We ran HSE06 on yttrium palladium germanide (YPd<sub>2</sub>Ge<sub>2</sub>) (P4/nmm, tetragonal) and found that its electronic DOS in a window of about ±0.2 eV centered on the Fermi energy is 0.399 states/eV per atom.

When PtCo2 (Fd-3m) (spins parallel) is calculated with r²SCAN, the electronic DOS in a window of about ±0.2 eV centered on the Fermi energy is 0.966 states/eV per atom, the near-E<sub>F</sub> spin polarization is -71.18 % and the largest atomic spin magnetic moment is 2.037 μB.

We ran r²SCAN on Ir<sub>3</sub>Ni<sub>2</sub> intermetallic (I4/mmm, tetragonal) and found that its electronic DOS in a window of about ±0.2 eV centered on the Fermi energy is 1.173 states/eV per atom.

When tetragonal SrRuO<sub>3</sub> (I4/mcm, tetragonal) (external pressure of 3 GPa) is calculated with BEEF-vdW, the electronic DOS in a window of about ±0.2 eV centered on the Fermi energy is 0.371 states/eV per atom, the near-E<sub>F</sub> spin polarization is -55.41 % and the largest atomic spin magnetic moment is 1.393 μB. As measured, SrRuO3 (Pnma) at ambient pressure has an ordered moment of 1.4 μB (for Ru, neutron powder diffraction).